compound; space group; functional; result; expt.
Heusler InAg2Li; -; DFT (r2SCAN); "nearest neighbours (Ag–In) 2.85 Å; nearest neighbours (Li–Ag) 2.85 Å"; -
NaAg2CrBr6; R3; r2SCAN+U+rVV10; "nearest neighbours (Cr–Br) 2.52 Å; nearest neighbours (Ag–Br) 2.74 Å; nearest neighbours (Na–Br) 2.85 Å"; -
NiSn; P6/mmm; DFT (r2SCAN); "wavelength (dip in reflectance) 440 nm; reflectance (dip in reflectance) 37 %"; -
Bi4Pd3; C2/m; DFT (r2SCAN); "width of hyperbolic range 0.00 eV; mean interband ε2 from 800 to 2500 nm 49"; -
Ga2PtNi3; Cmmm; DFT (r2SCAN); bulk modulus 197 GPa; -
PuNaCs2Cl6; I4/m; r2SCAN+U; "field gradient Vzz (Cs) -1.10 ×10²¹ V/m²; field gradient's asymmetry (Cs) 0.00; quadrupole coupling size (Cs) 0.091 MHz; highest NQR line (Cs) 0.020 MHz; field gradient Vzz (Na) -0.005 ×10²¹ V/m²; field gradient's asymmetry (Na) 0.00"; -
Mn4OF8; Cc; r2SCAN+U; "elastic constant (C44) 20.1 GPa; elastic constant (C55) 28.0 GPa; elastic constant (C66) 10.8 GPa; elastic constant (C15) 5.7 GPa; elastic constant (C25) 6.3 GPa; elastic constant (C35) 9.0 GPa"; -
PdAsS; Pbcn; r2SCAN with spin–orbit coupling; r2SCAN gap with the coupling 0.81 eV; -
Ag4GeP10; R3m; hybrid DFT (HSE06); computed band gap 0.00 eV; -
AlIn2; I4/mcm; DFT (r2SCAN); computed band gap 0.00 eV; -
RuLiCsCl6; P312; r2SCAN+rVV10; "energy above hull 68 meV/atom; cohesive energy 3.32 eV/atom; density 2.84 g/cm³"; -
Au2BaAsSe4; I222; r2SCAN+rVV10; volume 27.6 Å³/atom; -
MnRbIO6; P312; hybrid DFT (HSE06); "computed least direct gap 4.15 eV; computed band gap with spin-orbit coupling 4.10 eV"; -
double perovskite IrInSr2O6; -; DFT (r2SCAN); "electron mass (at 12° from c) 3.9 m_e; electron mass (along b) 4.2 m_e; electron mass (at 12° from the normal to the bc plane) 6.3 m_e"; -
Al3MgCa3Ge2; P-62m; DFT (r2SCAN); "states at the Fermi level per eV per atom of its element (Ca 3d) 0.21; states at the Fermi level per eV per atom of its element (Al 3p) 0.30; states at the Fermi level per eV per atom of its element (Ge 4s) 0.032; states at the Fermi level per eV per atom of its element (Ge 4p) 0.26"; -
Al3V4Y2N3; C2/c; DFT (r2SCAN); "plasma frequency 1.57 eV; rms Fermi velocity 1.73 ×10⁵ m/s; resistivity times mean free path 39.5 ×10⁻¹⁶ Ω m²; lowest plasma frequency 0.94 eV; highest plasma frequency 1.83 eV; resistivity times mean free path along best axis 29.9 ×10⁻¹⁶ Ω m²"; -
AuAg2TlF8; P-1; DFT (r2SCAN); "hole mass (at 3° from a) 5.5 m_e; hole mass (at 23° from [011]) 12 m_e"; -
InVO4 (indium vanadate); Pnc2; DFT (r2SCAN); "shear modulus 53.3 GPa; Young's modulus 142 GPa; Poisson ratio 0.34; density 5.58 g/cm³; hydrostatic bulk modulus 137 GPa; universal anisotropy index 1.1"; "InVO4 (Cmcm): bulk modulus = 69 GPa (powder, synchrotron X-ray diffraction in a diamond-anvil cell); InVO4 (phase not stated): density = 4.61 g/cm³ (crystalline phase)"
CrSmTeO6; P-31c; r2SCAN+U; "bulk over shear modulus 2.14; longitudinal sound speed 6.46 km/s; transverse sound speed 3.46 km/s; mean sound speed 3.87 km/s; Debye temperature 493 K; minimum lattice thermal conductivity 1.4 W/(m K)"; -
Pt3Ba2Si5; Ibam; DFT (r2SCAN); "mean Bader charge (Ba) 1.24 e; mean Bader charge (Pt) -1.37 e; mean Bader charge (Si) 0.33 e"; -
La2SrSe3; Immm; r2SCAN+rVV10; "mean Bader basin volume (Sr) 18.9 Å³; mean Bader basin volume (La) 23.8 Å³; mean Bader basin volume (Se) 35.1 Å³"; -
ZnWTa2; P4/mmm; DFT (r2SCAN); "absorption of a small sphere in water (400 to 700 nm) 10 μm²/μm³; absorption of a small sphere in water (700 to 1350 nm) 3.1 μm²/μm³"; -
Ni7La3Ge4; C2/m; DFT (r2SCAN); "reflectance (450 nm) 48 %; reflectance (550 nm) 53 %; reflectance (633 nm) 57 %; reflectance (650 nm) 57 %"; -
CsRe3S4Br2; P21/c; r2SCAN+rVV10; "electron mass (at 5° from a) 0.99 m_e; electron mass (at 5° from the normal to the ab plane) 2.0 m_e; electron mass (along b) 30 m_e"; -